We ran r2SCAN on SnPt2YP (space group P4/nmm) and found that its average volume per atom is 19.5 Å3/atom. We ran PBEsol on Ba2SnTiO6 (space group P4/mmm) (-1.5% biaxial strain in the (110) plane) and found that its average volume per atom is 13.1 Å3/atom. We ran rev-vdW-DF2 on TiPbS3 (space group R3m) and found that its average volume per atom is 22.1 Å3/atom. We ran EAM (force field) on PdAu4Ag (space group P-6m2) (at 12 GPa) and found that its average volume per atom is 15.7 Å3/atom. When lithium manganese(II) phosphate (space group I-4) is calculated with SevenNet-l3i5 (machine-learned potential), the average volume per atom is 13.1 Å3/atom. In experiments on LiMnPO4 (Pnma), the volume is 10.81 Å³/atom (diffraction). We ran SevenNet-l3i5 (machine-learned potential) on Ag3Cu3Sn2 (space group Pmm2) and found that its average volume per atom is 17.1 Å3/atom. We ran PBE on Ir4TiTa (space group F-43m) and found that its average volume per atom is 16.0 Å3/atom. When SrCaSn (space group Pnma) is calculated with PET-OMAD-S (machine-learned potential), the average volume per atom is 33.6 Å3/atom. In the lab, SrCaSn (Pnma) shows a volume of 35.12 Å³/atom (diffraction). When TiSiO4 (space group C2) (-1% biaxial strain in the (010) plane) is calculated with PBEsol, the average volume per atom is 14.6 Å3/atom. When AlGaInP3 (space group P3m1) (-2% biaxial strain in the (0001) plane) is calculated with PET-OMAD-S+D3(BJ) (machine-learned potential), the average volume per atom is 20.8 Å3/atom. We ran PBEsol on cubic disodium molybdate (+1% biaxial strain in the (001) plane) and found that its average volume per atom is 13.6 Å3/atom. In experiments on unstrained Na2MoO4 (Fd-3m), the volume is 13.50 Å³/atom (298 K, diffraction). We ran SevenNet-l3i5 (machine-learned potential) on WMo (space group Cmmm) and found that its average volume per atom is 16.1 Å3/atom. We ran LDA on monoclinic cobalt monogermanide (space group C2/m) (+0.8% biaxial strain in the (001) plane) and found that its average volume per atom is 12.6 Å3/atom. We ran PBE on Zr3TiSiAl3 (space group Pm) and found that its average volume per atom is 18.1 Å3/atom. We ran PBEsol on Co2Zr (space group Fd-3m) and found that its average volume per atom is 13.1 Å3/atom. As measured, Co2Zr (Fd-3m) has a volume of 13.89 Å³/atom (diffraction). When TiZrMn2O6 (space group R3) is calculated with MACE-MPA-0 (machine-learned potential) (remark: not the ground state), the average volume per atom is 12.2 Å3/atom. We ran MACE-MPA-0 (machine-learned potential) on Zn3InGaO6 (space group R3m) (+3% uniaxial strain along [0001]) and found that its average volume per atom is 12.5 Å3/atom. We ran PET-OMat-S (machine-learned potential) on W2VTiN2 (space group C222_1) (-1% biaxial strain in the (001) plane) and found that its average volume per atom is 11.7 Å3/atom. We ran PBEsol on NiMnSe2 (space group P-3m1) and found that its average volume per atom is 15.8 Å3/atom. We ran MACE-MPA-0 (machine-learned potential) on CdCuC2O6 (space group R-3) and found that its average volume per atom is 10.8 Å3/atom. When CdMnTe2 (space group I-42d) (at 1.5 GPa) is calculated with PBEsol, the average volume per atom is 31.1 Å3/atom. We ran PBE on W3Ta (space group Ama2) (+0.75% uniaxial strain along [001]) and found that its average volume per atom is 16.9 Å3/atom. When GeSi5N8 (space group I-4) is calculated with GFN1-xTB (tight binding), the average volume per atom is 10.6 Å3/atom. When PtNi3Si4 (space group Pm) (+1% biaxial strain in the (001) plane) is calculated with GFN1-xTB (tight binding) (remark: doubtful: it relaxed to a cell whose proportions differ from the given one's by over 8%), the average volume per atom is 14.7 Å3/atom. We ran PBEsol on PtCuFe2B4 (space group Pm) and found that its average volume per atom is 8.6 Å3/atom. When PbCsI2Br (space group Pmmm) (started as Pmmm) is calculated with PBEsol, the average volume per atom is 43.9 Å3/atom. Experimentally, PbCsI2Br (P21/m) has a volume of 48.16 Å³/atom (295 K, diffraction). When AlCr2As (space group P2_1) is calculated with PBEsol, the average volume per atom is 13.0 Å3/atom. When Dy2V12AlSn11 (space group P-6m2) is calculated with PBE, the average volume per atom is 18.5 Å3/atom. We ran PBE on m-zirconium(IV) oxide and found that its average volume per atom is 12.0 Å3/atom. In experiments on it, the volume is 11.88 Å³/atom (diffraction). We ran MACE-MPA-0+D3(BJ) (machine-learned potential) on Pt3Ti3GeSi2 (space group P-6) and found that its average volume per atom is 14.6 Å3/atom. When B2 AgMg is calculated with LAK, the average volume per atom is 19.1 Å3/atom. Experiment gives it a volume of 18.00 Å³/atom (diffraction). We ran PBEsol on ReW3 (space group P4/mmm) and found that its average volume per atom is 15.4 Å3/atom.